DFT results

Within MACE-MPA-0 (machine-learned potential), WHf3O8 (C2/m) is found to have a bulk elastic modulus of 206 GPa.

Within SevenNet-0 (machine-learned potential), InScGaAlS6 (R3) is found to have a bulk elastic modulus of 78 GPa.

Within Stillinger-Weber (force field), ordered Hg0.25Zn0.75Te (Cm) is found to have a bulk elastic modulus of 53 GPa.

ordered Sn0.5Si0.5O2 (I-4m2) was studied in DFT-PBEsol, where its bulk elastic modulus equals 188 GPa.

Within DFT-r2SCAN, CsCl-type ZnRh is found to have a bulk elastic modulus of 187 GPa.

cubic SrSnO3 (Pm-3m) was studied in PET-OMAD-S (machine-learned potential), where its bulk elastic modulus equals 153 GPa.

Within SevenNet-0 (machine-learned potential), Sc2YN3 (P-3m1) is found to have a bulk elastic modulus of 190 GPa.

HfTaSi4 (F222) was studied in PET-OMat-S (machine-learned potential), where its bulk elastic modulus equals 160 GPa.

Within DFT (LDA), ordered Sr0.5Ca0.5O (R-3m) is found to have a bulk elastic modulus of 115 GPa.

Within PET-OMAD-S (machine-learned potential), PbSi5Ge5C (Cm) is found to have a bulk elastic modulus of 77 GPa.

WRu2 (P-3m1) was studied in DFT-PBE, where its bulk elastic modulus equals 288 GPa.

Within MACE-MPA-0 (machine-learned potential), ordered Sn0.375Si0.625 (R3m) is found to have a bulk elastic modulus of 71 GPa.

Co5PdNi (Cm) was studied in MACE-MPA-0 (machine-learned potential), where its bulk elastic modulus equals 193 GPa.

Within DFT-PBEsol, β′-AgZn is found to have a bulk elastic modulus of 114 GPa.

Within DFT-PBE, Pb2SnSeTe2 (P-3m1) is found to have a bulk elastic modulus of 42 GPa.

Al3GaAs4 (P3m1) was studied in DFT-PBEsol, where its bulk elastic modulus equals 72 GPa.

Within MACE-MPA-0 (machine-learned potential), MgIn3 (Pm-3m) is found to have a bulk elastic modulus of 37 GPa.

Within SevenNet-0 (machine-learned potential), IrO2 (Fm-3m) (on the lattice of HfO2) is found to have a bulk elastic modulus of 207 GPa.

IrFe2Ni (P3m1) was studied in MACE-MPA-0 (machine-learned potential), where its bulk elastic modulus equals 189 GPa.

NbW3CN3 (Cm) was studied in MACE-MPA-0 (machine-learned potential), where its bulk elastic modulus equals 376 GPa.

Fe13Sn3 (Pm-3m) was studied in SevenNet-0 (machine-learned potential), where its bulk elastic modulus equals 114 GPa.

ordered Ta0.5Nb0.5C (P-6) was studied in SevenNet-0 (machine-learned potential), where its bulk elastic modulus equals 297 GPa.

CaZnO2 (R-3m) was studied in DFT-PBEsol, where its bulk elastic modulus equals 145 GPa.

Within MACE-MPA-0 (machine-learned potential), ScInSnSiO7 (P1) is found to have a bulk elastic modulus of 105 GPa.

PbBiO2Cl (Cmcm) was studied in PET-MAD-S 1.6 (machine-learned potential), where its bulk elastic modulus equals 46 GPa. Experimentally, PbBiO2Cl (tetragonal Sillen X, I4/mmm) has a bulk modulus of 56 GPa (powder, 300 K, high-pressure synchrotron XRD).

ordered Mg2Sn0.5Si0.5O4 (F-43m) was studied in rigid-ion Morse (force field), where its bulk elastic modulus equals 149 GPa.

ScSi2NbO8 (I-4m2) was studied in MACE-MPA-0 (machine-learned potential), where its bulk elastic modulus equals 199 GPa.

Mn2CoGaN (P4/mmm) was studied in PET-OMat-S (machine-learned potential), where its bulk elastic modulus equals 178 GPa.

AuAlSeTe (R3m) was studied in SevenNet-0 (machine-learned potential), where its bulk elastic modulus equals 45 GPa.

KZn4BiO3 (P-6m2) was studied in MACE-MPA-0 (machine-learned potential), where its bulk elastic modulus equals 44 GPa.

Within DFT-PBEsol, CoCuAl (P3m1) is found to have a bulk elastic modulus of 149 GPa.

Within DFT-r2SCAN, BN (Fm-3m) is found to have a bulk elastic modulus of 399 GPa. In the lab, BN (cubic, F-43m) shows a bulk modulus of 400 GPa.